Ga4SiC4 (P6_3mc, hexagonal) by HSE => formation energy from the elements 0.38 eV atom⁻¹
K2Zn3Se4 (Ibam, orthorhombic) by r²SCAN => volume 25.8 A^3/atom
ZrW2O8 (C2/c, monoclinic) by r²SCAN => volume 12.9 A^3/atom; vs experiment: ZrW2O8 (P213): volume = 17.44 Å³/atom (diffraction)
Pt3Sn2 (Cmcm, orthorhombic), (130)-oriented surface by r²SCAN => work function 4.79 eV
SrLaAgS3 (C2/m) by r²SCAN => calculated band gap 1.38 eV
LiNb3O8 (P2_1/c, monoclinic), Mg atom occupying a Nb lattice site by the study of a defect in DD-RSH-CAM (with r²SCAN's lattice and size correction) => DD-RSH-CAM donor ionization energy 3.64 eV, defect acceptor level above the VBM (DD-RSH-CAM) 2.66 eV, deepest defect level from the nearest band edge (DD-RSH-CAM) 2.66 eV
Ag2CuSbS4 (Pmn21) by HSE => magnetic moment per atom 0.00 μB/atom
Pm2Se3 (Pnma, orthorhombic) by HSE (remark: 4f levels left out) => calculated band gap 0.92 eV
BaW2O6 (C2/m, monoclinic) by HSEsol => calculated min. direct gap 2.52 eV, calculated band gap with SOC 2.41 eV, D_calc 7.54 g/cc, signed distance to the hull of all other phases (positive above) 46 meV atom⁻¹
Sc2N (P-3m1, trigonal), neutral N vacancy defect, μ_N at the N-rich limit by r²SCAN => defect formation enthalpy ΔH_f 4.77 eV
B2 FeCo, (110)-oriented surface, slab: large by RPBE => RPBE adsorption energy of H -0.456 eV, DFT-RPBE CO adsorption energy -1.48 eV, RPBE adsorption energy of H relative to that of CO 1.02 eV
Y4PtS2 (R-3m, rhombohedral), neutral Y vacancy defect, μ_Y at the Y-rich limit by r²SCAN+rVV10 => defect formation enthalpy ΔH_f 1.97 eV
Gd2LuNi9 (R3m, rhombohedral) by r²SCAN => current spin polarisation (positive for majority spin) 10 %, minimum plasma energy ħω_p over all directions 2.24 eV, maximum plasma frequency over all directions 2.50 eV, ρλ product 20.5 10⁻¹⁶ Ω m², resistivity times electron mean free path along the axis where the product is smallest 19.5 10⁻¹⁶ Ω m², ρλ along the worst axis 22.7 10⁻¹⁶ Ω m²
Ag2CdO4 (I4_1/a, tetragonal) by r²SCAN => shear modulus 45 GPa, modulus of elasticity 121 GPa
Hg24Cd8BTe32 (Cm), no spin by r²SCAN+rVV10 => formation energy from the elements -0.20 eV atom⁻¹
PbGeS2 (P2_1/m, monoclinic) by r²SCAN+rVV10 => volume 23.8 A^3/atom
ZnIn2SnSb4 (I-42m, tetragonal) by evGW0 => calculated band gap 0.57 eV
cubic N2O4 (Im-3, cubic) by r²SCAN+rVV10 => volume 12.2 A^3/atom; vs experiment: volume = 12.94 Å³/atom (100 K, diffraction)
Sr4PI5 (C2/m, monoclinic) by r²SCAN => D_calc 4.05 g/cc, signed distance to the hull of all other phases (positive above) 8 meV atom⁻¹, cohesive energy per atom 3.54 eV atom⁻¹
Gd8CoAl7O24 (P-1, triclinic) by HSE => formation energy from the elements -3.28 eV atom⁻¹
LiIr4Al3 (I4/mmm, tetragonal), (001)-oriented surface by r²SCAN (remark: on the LiAl side of (001), O next to Al, H to Ir) => r2SCAN energy of H2O fragments coadsorbed on neighboring sites -1.70 eV
ScIn31O48 (R3, rhombohedral) by r²SCANh => magnetic moment per atom 0.00 μB/atom
Sc8Te (I4/mmm, tetragonal) by GGA-PBEsol => shear modulus 31 GPa, modulus of elasticity 80 GPa
LaBiO4 (P2_1/c, monoclinic) by r²SCAN+rVV10 => volume 15.7 A^3/atom
Ga2SiS (I-42d, tetragonal), start: r²SCAN by GW (G0W0 from r²SCAN) => calculated band gap 2.29 eV
Zn3TeS2 (Cc, monoclinic), Co interstitial by r²SCAN, against HSE06's band edges => donor depth below E_c 0.59 eV, acceptor energy level E_A measured from the top of the valence band 2.54 eV, depth of the deepest CTL from the closest band edge 0.59 eV
AgGa5S8 (F-43m, cubic) by r²SCAN => calculated band gap 0.50 eV
ZrTi3As2 (I4mm, tetragonal) by r²SCAN => formation energy from the elements -1.00 eV atom⁻¹
zinc-blende InP by r²SCAN => formation energy from the elements -0.38 eV atom⁻¹; vs experiment: formation enthalpy = -75 kJ/mol (298 K, thermochemical tables)
SrCa2CdO4 (R-3m) by r²SCAN => D_calc 4.98 g/cc, signed distance to the hull of all other phases (positive above) 25 meV atom⁻¹, cohesive energy per atom 4.95 eV atom⁻¹
Hf15VO32 (P1, triclinic) by r²SCAN => D_calc 9.82 g/cc, signed distance to the hull of all other phases (positive above) 17 meV atom⁻¹, cohesive energy per atom 7.69 eV atom⁻¹
half-Heusler MgNiBi by r²SCAN => formation energy from the elements -0.21 eV atom⁻¹